| Formula | Symmetry | System | Method | Remark | ΔH$_{f}$ [eV/atom] | experiment |
|---|---|---|---|---|---|---|
| strontium zinc oxysulfide | No. 63 | - | r²SCAN+D3(BJ) | - | -2.1 | - |
| C$_{2}$N$_{3}$Zr$_{5}$ | No. 12 | - | PET-MAD-S 1.6 (machine-learned potential) | - | -1.7 | - |
| MnAs | Pnma | - | MACE-MPA-0 (machine-learned potential) | - | -0.3 | MnAs (P63/mmc): formation enthalpy = -0.3104 eV/atom (powder) |
| ordered PdTe$_{0.25}$Se$_{1.75}$ | No. 146 | - | PET-OMAD-S (machine-learned potential) | - | -0.3 | - |
| high quartz (silica) | - | - | SevenNet-0 (machine-learned potential) | - | -2.8 | SiO2 (α-quartz, P3121): formation enthalpy = -217 kcal/mol (298 K) |
| strontium stannate | No. 74 | - | GGA-PBEsol | doubtful: it includes the strain energy of another functional's geometry | -2.3 | - |
| KNaNiF6 | F-43m | - | r²SCAN | - | -2.4 | - |
| WMo3O12 | Pm | - | r²SCAN | doubtful: it includes the strain energy of another functional's geometry | -2.1 | - |
| Ga$_{2}$In$_{4}$P$_{3}$Sb$_{3}$ | No. 5 | - | PET-MAD-S 1.6 (machine-learned potential) | - | -0.3 | - |
| As$_{3}$Ga$_{2}$In | No. 36 | - | GGA-PBE | doubtful: it includes the strain energy of another functional's geometry | -0.3 | - |
| AlB$_{3}$N$_{4}$ | - | two-dimensional structure | PET-OMat-S (machine-learned potential) | - | -1.0 | - |
| ordered AlP$_{0.25}$Sb$_{0.75}$ | No. 38 | - | r²SCAN | doubtful: it includes the strain energy of another functional's geometry | -0.3 | - |
| ZnSnS2 | R3m | sheet, 1 layer | rev-vdW-DF2 | - | -0.5 | - |
| Heusler Ga$_{2}$IrLi | - | - | r²SCAN | doubtful: it includes the strain energy of another functional's geometry | -0.6 | - |
| BaHfO$_{6}$SrTi | No. 129 | - | r²SCAN | - | -3.5 | - |
| SbScSe$_{2}$Te | No. 160 | - | LDA | - | -0.8 | - |